Simulation summary

According to PET-OMAD-S (machine-learned potential), ZrSiC₂ [P3m1] has a mean atomic volume of 13 Å³ per atom.
Experimentally, Cu2O (Pn-3m) has a volume of 12.97 Å³/atom (diffraction). According to DFT (PBEsol), Cu2O [Pn-3m] has a mean atomic volume of 13 Å³ per atom.
According to DFT (PBEsol), zircon-type scandium orthoarsenate has a mean atomic volume of 12 Å³ per atom.
Measurements on YGa6 (P4/nbm) find a volume of 19.07 Å³/atom (diffraction). At the TPSS level, YGa6 [Pm-3m] shows a mean atomic volume of 29 Å³ per atom.
According to DFT (PBE), Ti₂CSn MAX phase has a mean atomic volume of 15 Å³ per atom.
In the lab, HgCs2O2 (I4/mmm) shows a volume of 27.46 Å³/atom (diffraction). At the PET-OMAD-S (machine-learned potential) level, HgCs₂O₂ [I4/mmm] shows a mean atomic volume of 27 Å³ per atom.
According to DFT (PBEsol), InNb [I4₁/amd] has a mean atomic volume of 19 Å³ per atom.
As measured, ScS (Fm-3m) has a volume of 17.23 Å³/atom (diffraction). According to vdW-DF-C09, rock-salt ScS [Fm-3m] has a mean atomic volume of 17 Å³ per atom.
According to PET-OMAD-S (machine-learned potential), ZrSc3Ru4 [Im-3m] has a mean atomic volume of 16 Å³ per atom.
Experimentally, KTaO3 (Pm-3m) at ambient pressure has a volume of 12.69 Å³/atom (298 K, diffraction). According to PET-OMat-S (machine-learned potential), cubic potassium metatantalate (at 15 GPa) has a mean atomic volume of 12 Å³ per atom.
According to DFT (r2SCAN), Al₅AgTa₂ [P4/mmm] has a mean atomic volume of 16 Å³ per atom.
Experiment gives unstrained MgO (Fm-3m) a volume of 9.34 Å³/atom (296 K, diffraction). According to r2SCAN+D3(BJ), rock-salt magnesium monoxide (-2.4% biaxial strain in the (001) plane) has a mean atomic volume of 9 Å³ per atom.
Experiment gives Zr (P63/mmc) a volume of 23.28 Å³/atom (diffraction). At the DFT (PBEsol) level, alpha-zirconium shows a mean atomic volume of 22 Å³ per atom.
According to DFT (PBEsol), rock-salt calcium monoselenide [Fm3̄m] (at 1 GPa) has a mean atomic volume of 25 Å³ per atom.
When AgSc (Pm-3m) at ambient pressure is measured, the volume is 19.86 Å³/atom (diffraction). At the revPBE level, B2 AgSc (at 5 GPa) shows a mean atomic volume of 20 Å³ per atom.
According to DFT (PBEsol), TaSiC₂ [R3̄m] has a mean atomic volume of 10 Å³ per atom.
Measurements on unstrained Mg2GeO4 (Fd-3m) find a volume of 10.01 Å³/atom (diffraction). According to rigid-ion Morse (force field), gamma-magnesium orthogermanate (+0.75% biaxial strain in the (001) plane) has a mean atomic volume of 10 Å³ per atom.
As measured, Na (Im-3m) has a volume of 37.98 Å³/atom (78 K, diffraction). At the PET-OMAD-S (machine-learned potential) level, Na [C2/m] shows a mean atomic volume of 36 Å³ per atom.
In the lab, YRh2 (Fd-3m) shows a volume of 17.29 Å³/atom (diffraction). According to PET-OMAD-S (machine-learned potential), YRh2 [Fd-3m] has a mean atomic volume of 17 Å³ per atom.
As measured, Au (Fm-3m) has a volume of 16.96 Å³/atom (diffraction). According to PET-OMAD-S (machine-learned potential), 4H-Au [P63/mmc] has a mean atomic volume of 17 Å³ per atom.
In experiments on BaS (Fm-3m), the volume is 32.58 Å³/atom (diffraction). According to DFT (PBEsol), rock-salt barium monosulfide has a mean atomic volume of 32 Å³ per atom.
According to DFT (PBEsol), Ag₂H [P3̄m1] has a mean atomic volume of 12 Å³ per atom.
When Ca2Ge (P63mc) is measured, the volume is 31.39 Å³/atom (diffraction). According to DFT (PBE), dicalcium germanide [Fm3̄m] has a mean atomic volume of 31 Å³ per atom.
At the CHGNet 0.3.0 (machine-learned potential) level, Al₄Sr [I4/mmm] shows a mean atomic volume of 22 Å³ per atom.
According to DFT (r2SCAN), VNb3N4 [P-6m2] has a mean atomic volume of 10 Å³ per atom.
Experiment gives Ge (Fd-3m) at ambient pressure a volume of 22.64 Å³/atom (298 K, diffraction). According to DFT (PBEsol), diamond-cubic germanium (at 1.5 GPa) has a mean atomic volume of 22 Å³ per atom.
Experimentally, AuAl2 (Fm-3m) has a volume of 18.00 Å³/atom (diffraction). At the rev-vdW-DF2 level, purple plague (AuAl2) [Fm-3m] shows a mean atomic volume of 18 Å³ per atom.
In experiments on ZrNiSn (F-43m), the volume is 19.04 Å³/atom (diffraction). At the PET-OMAD-S (machine-learned potential) level, half-Heusler ZrNiSn [F-43m] shows a mean atomic volume of 19 Å³ per atom.
Measurements on Mg2Sr (P63/mmc) find a volume of 31.40 Å³/atom (diffraction). According to PET-OMAD-S (machine-learned potential), C14 Mg₂Sr has a mean atomic volume of 30 Å³ per atom.
At the DFT (PBEsol) level, Al₂RhNi [P4/mmm] shows a mean atomic volume of 12 Å³ per atom.
Experiment gives unstrained OsB2 (Pmmn) a volume of 9.14 Å³/atom (diffraction). According to DFT (PBEsol), RuB2-type osmium diboride (+1.2% biaxial strain in the (010) plane) has a mean atomic volume of 9 Å³ per atom.
At the DFT (r2SCAN) level, β-MgPd3 [Pm-3m] shows a mean atomic volume of 15 Å³ per atom.